## ordered Mg<sub>0.5</sub>Hg<sub>0.25</sub>Zn<sub>0.25</sub>O (P4/mmm, No. 123), neutral Mg monovacancy, 32 atoms per supercell, pure elements as reference
MACE-MPA-0 (machine-learned potential) results
formation energy: 3.47 eV

## ordered Si<sub>0.5</sub>Sn<sub>0.5</sub> (Imm2, No. 44), neutral Si monovacancy (site 3 of 3), Si-rich environment, 30 atoms per supercell
DFT (PBEsol) results
formation energy: 0.87 eV

## ordered Hf<sub>0.4</sub>Ti<sub>0.6</sub>C (R-3m, No. 166), substitutional W impurity at the Ti site (site 2 of 2), with 11.1% tungsten
DFT (PBE) results
cell parameter a: 3.165 Å
unit-cell parameter c: 38.56 Å
⟨d<sub>NN</sub>⟩ (dopant site, 6-fold coordination): 2.188 Å
volume change per atom: -0.145 %

## NaLiCO<sub>3</sub> (C2/m, No. 12)
DFT (PBEsol) results
Li–neighbour distance averaged over the 6 closest atoms: 2.357 Å

## CuPt-ordered In<sub>0.5</sub>Al<sub>0.5</sub>P(11-20) surface, film 4.0 angstroms in thickness
PET-OMAD-S (machine-learned potential) results
specific surface energy: 0.69 J m-2

## WGeSi, (001) film, film thickness ca. 12 Å, Miller indices {101} in the underlying tetragonal lattice, Ti substitution at the outermost Ge positions
DFT (PBE) results
near-Fermi-level density of states (DOS, window half-width ≈ 0.2 eV): 0.710 states/eV per atom

## ordered Sc<sub>0.6</sub>In<sub>0.4</sub>N(1 1 0) surface (I4/mmm, No. 139), film 9.1 angstroms in thickness
DFT-LDA results
electron affinity χ: 3.77 eV

## β-Sn<sub>3</sub>N<sub>4</sub>(0001) surface, film 8.7 angstroms in thickness
SCAN results
ionization energy: 5.92 eV
experiment: Sn3N4 (Fd-3m): ionisation energy = 5.9 eV (film)